Computed values

| compound | space group | functional | remark | result | expt. |
|---|---|---|---|---|---|
| alpha-P4S3 | Pnma, no. 62 | RPBE | it relaxed far from the starting structure | cell parameter a 13.433 Å; unit-cell edge length b 12.234 Å; unit-cell parameter c 16.225 Å | a = 10.456, b = 9.548, c = 13.625 Å (diffraction, on the paper's own axes) |
| EuMnO3 | Pnma | HSE06 hybrid DFT | - | cell parameter a 5.905 Å; unit-cell edge length b 7.395 Å; unit-cell parameter c 5.361 Å | a = 5.866, b = 7.448, c = 5.34 Å (diffraction, on the paper's own axes) |
| NiAs-type PtSn | P63/mmc | HSE06 hybrid DFT | - | cell parameter a 4.125 Å; unit-cell parameter c 5.470 Å | a = 4.103, c = 5.428 Å (NiAs type) |
| rock salt ZrC | - | DFT (PBEsol) | - | cell parameter a 4.670 Å | a = 4.694 Å |
| tetragonal SrO2 | I4/mmm, no. 139 | optB86b-vdW | - | cell parameter a 3.533 Å; unit-cell parameter c 6.695 Å | a = 3.568, c = 6.616 Å (tetragonal) |
| triclinic Hg7InS6Cl5 | P-1, no. 2 | r2SCAN+D3 | - | cell parameter a 7.422 Å; unit-cell edge length b 10.436 Å; unit-cell parameter c 13.779 Å; lattice angle α 108.93 °; β 105.11 °; angle between the a and b axes 93.78 ° | - |
| CrB-type ScSi | - | SCAN | - | cell parameter a 3.987 Å; unit-cell edge length b 9.879 Å; unit-cell parameter c 3.651 Å | a = 3.988, b = 9.882, c = 3.659 Å (powder, experimental cell quoted from ICSD 42946, on the paper's own axes) |
| tetragonal KN3 | I4/mcm | DFT (PBE) | - | cell parameter a 6.208 Å; unit-cell parameter c 7.254 Å | a = 6.09, c = 7.06 Å (tetragonal, F5_2) |
| TiAu2 | I4/mmm | B3LYP | - | cell parameter a 3.507 Å; unit-cell parameter c 8.754 Å | a = 3.419, c = 8.514 Å (C11b) |
| monoclinic K2FeGe3Se8 | P2_1, no. 4 | PBE0 | - | cell parameter a 7.537 Å; unit-cell edge length b 13.017 Å; unit-cell parameter c 17.818 Å; β 97.70 ° | - |
| Cs2CdGe3S8 | P212121 | rev-vdW-DF2 | - | cell parameter a 7.440 Å; unit-cell edge length b 12.314 Å; unit-cell parameter c 17.191 Å | a = 7.419, b = 12.51, c = 17.084 Å (293 K, diffraction, on the paper's own axes) |
| monoclinic RbPb2Cl5 | P2_1/c, no. 14 | vdW-DF2 | - | cell parameter a 9.195 Å; unit-cell edge length b 8.283 Å; unit-cell parameter c 12.948 Å; β 90.25 ° | - |
| K2Si4O9 | P63/m | BEEF-vdW | - | cell parameter a 6.716 Å; unit-cell parameter c 9.626 Å | a = 6.612, c = 9.51 Å (diffraction) |
| Sr3Cu2Sc2O5S2 | I4/mmm | BLYP | - | cell parameter a 4.133 Å; unit-cell parameter c 26.827 Å | a = 4.07, c = 26.02 Å (powder X-ray diffraction) |
| NaB3O5 | P21/c | HSE06 hybrid DFT | - | cell parameter a 9.021 Å; unit-cell edge length b 11.023 Å; unit-cell parameter c 12.092 Å; β 90.83 ° | - |
| rock-salt BaSe | Fm-3m | revPBE | - | cell parameter a 6.724 Å | a = 6.6 Å (cubic, 298 K) |
| monoclinic KPb2Cl5 | P2_1/c, no. 14 | r2SCAN meta-GGA | it relaxed far from the starting structure | cell parameter a 8.860 Å; unit-cell edge length b 7.987 Å; unit-cell parameter c 12.566 Å; β 90.03 ° | - |
| tetragonal Tl4CdI6 | P4/mnc, no. 128 | PBE0 | - | cell parameter a 9.415 Å; unit-cell parameter c 9.898 Å | a = 9.232, c = 9.601 Å (293 K, diffraction) |
| alpha-YAl3 | - | B3LYP | - | cell parameter a 6.343 Å; unit-cell parameter c 4.650 Å | a = 6.276, c = 4.582 Å (Ni3Sn type, single crystal, X-ray diffraction) |
| tetragonal RhGa3 | P4_2/mnm, no. 136 | DFT (PBE) | - | cell parameter a 6.548 Å; unit-cell parameter c 6.675 Å | a = 6.481, c = 6.527 Å (powder XRD) |
| Co2TiSi | Fm-3m | rVV10 | - | cell parameter a 5.770 Å | a = 5.77 Å |
| half-Heusler DyNiSb | - | B3LYP | - | cell parameter a 6.399 Å | a = 6.298 Å (MgAgAs type (half-Heusler)) |
| lanthanum orthoferrite (LaFeO3) | - | B3LYP | - | cell parameter a 5.662 Å; unit-cell edge length b 7.922 Å; unit-cell parameter c 5.583 Å | a = 5.56, b = 7.851, c = 5.555 Å (295 K, powder XRD, on the paper's own axes) |
| C15 NbCr2 | Fd-3m, no. 227 | optB86b-vdW | - | cell parameter a 6.902 Å | a = 6.971 Å (MgCu2 type) |
| full-Heusler Ru2TiGe | - | r2SCAN-L | - | cell parameter a 6.065 Å | a = 6.034 Å (polycrystal, 300 K, powder X-ray diffraction) |
| Tl2O | R-3m | BEEF-vdW | - | cell parameter a 3.680 Å; unit-cell parameter c 40.557 Å | a = 3.516, c = 37.84 Å (anti-CdI2 polytype, rhombohedral) |
| B33 HfPt | Cmcm | vdW-DF2 | - | cell parameter a 3.525 Å; unit-cell edge length b 10.594 Å; unit-cell parameter c 4.365 Å | - |
| orthorhombic IrS2 | Pnma, no. 62 | optB88-vdW | - | cell parameter a 20.106 Å; unit-cell edge length b 3.610 Å; unit-cell parameter c 5.697 Å | a = 19.791, b = 3.567, c = 5.624 Å (diffraction, on the paper's own axes) |
| orthorhombic Pd2Al | Pnma, no. 62 | HSE06 hybrid DFT | - | cell parameter a 5.521 Å; unit-cell edge length b 4.046 Å; unit-cell parameter c 7.720 Å | - |
| cubic LiCu3TiS4 | P-43m, no. 215 | HSE06+D3 | - | cell parameter a 5.395 Å | a = 5.506 Å (single crystal, 293 K, single-crystal X-ray diffraction) |
| half-Heusler GdPdBi | - | HSEsol | - | cell parameter a 6.651 Å | a = 6.68 Å (single crystal, XRD on crystal facets) |
| tetragonal Th3Si2 | P4/mbm, no. 127 | DFT (PBEsol) | - | cell parameter a 7.748 Å; unit-cell parameter c 4.116 Å | a = 7.835, c = 4.154 Å (diffraction) |